DFT results

According to DFT (PBE), InGaAl2P4 (P-42m) has a volume per atom of 22 Å³/atom.

At the DFT (PBEsol) level, ordered Sn0.125Ge0.875 (Cm) shows a cell length a of 15.16 Å, a b of 4.080 Å, a c-axis length of 7.064 Å, a density of 5.381 g/cm3, a mean distance to the closest neighbouring atom of 2.478 Å and a β angle of the conventional unit cell of 117.7 degrees.

According to LDA+SOC, ThAl2 (P6/mmm) has a lowest zone-centre optic mode frequency (negative when imaginary) of 148.2 cm⁻¹.

According to DFT (PBE), In2Al2PAs3 (Cm) (-1.6% uniaxial strain along [010]) has a theoretical band-gap energy of 0.8 eV.

At the EAM (force field) level, Mo6 Ti1 (Fmmm) shows a Voigt–Reuss–Hill shear modulus of 105.3 GPa, an E_Hill of 274.1 GPa, a Poisson's ratio (Hill) of 0.301, a polycrystalline longitudinal elastic wave velocity vl of 6.301 km/s, a transverse sound velocity vt of the polycrystalline aggregate of 3.361 km/s and an elastic Debye temperature θD of 444.9 K.

In experiments on unstrained Cu1 O1 (C2/c), the volume is 10.13 Å³/atom (diffraction). At the DFT (r2SCAN) level, Cu1 O1 (P4_2/mmc) (biaxial ε∥ = +1.6%, (001) plane) shows a volume per atom of 11 Å³/atom.

At the DFT (PBE) level, Cu3 Sn1 (Pmmn) (biaxial ε∥ = +1.6%, (001) plane) shows an electronic density of states near the Fermi level (within about 0.2 eV) of 0.264 states/eV per atom, an energy relative to the unstrained structure of 1.779 meV atom⁻¹ and an average of the two in-plane principal stresses (tension taken as positive) of 1.398 GPa.

At the PET-OMAD-S (machine-learned potential) level, Mg2CdBiCl3 (P4/mmm) shows a Voigt–Reuss–Hill shear modulus of 23.30 GPa, an E_Hill of 58.82 GPa, an elastic stiffness coefficient c11 of 78.52 GPa, an elastic stiffness coefficient c12 of 15.51 GPa, an elastic stiffness coefficient c13 of 22.52 GPa and an elastic stiffness coefficient c33 of 96.33 GPa.

Experiment gives unstrained HfO2 (Pbca) a volume of 11.04 Å³/atom (diffraction). According to SevenNet-0 (machine-learned potential), antipolar orthorhombic HfO2 (biaxial ε∥ = -0.8%, (100) plane) has a volume per atom of 12 Å³/atom.

Measurements on In0.5Al0.5N (alloy, wurtzite, P63mc) find an optical gap of 2.56 eV (film, sputtered on sapphire, degenerate n-type 10^20-10^21 cm-3, Burstein-Moss shifted). According to HSE06@PBE, ordered In0.5Al0.5N (R3m) (at a pressure of 8 GPa) has a theoretical lowest direct band-gap energy E_dir of 2.056 eV.

At the DFT-LDA level, Co1 Fe1 Ni2 (Cmmm) shows a net spin moment of 1.4 μB per atom.

According to DFT (PBE), a sheet of SnHgTeSe (+1.5% uniaxial strain in its plane, at right angles to a shortest lattice vector) has an in-plane transverse strain of -0.427 %.

According to DFT (r2SCAN), Nb1 O5 Ta1 (Pmc2_1) has a theoretical band-gap energy of 3.2 eV.

Measurements on Cs1 O1 (Immm) at ambient pressure find a highest zone-centre phonon of 742.5 cm⁻¹ (powder, Raman). According to DFT (PBE), Cs1 O1 (Immm) (at a pressure of 4 GPa) (remark: without LO-TO splitting) has an ω_max(Γ) of 820 cm⁻¹.

At the DFT-LDA level, Co2 Ni1 Rh1 (Pmm2) shows a net spin moment of 1.2 μB per atom.

At the SevenNet-0 (machine-learned potential) level, H4 K2 Mg1 (I4/mmm) (biaxial ε∥ = +3.6%, (001) plane) shows an energy relative to the unstrained structure of 6.842 meV atom⁻¹ and an average of the two in-plane principal stresses (tension taken as positive) of 1.734 GPa.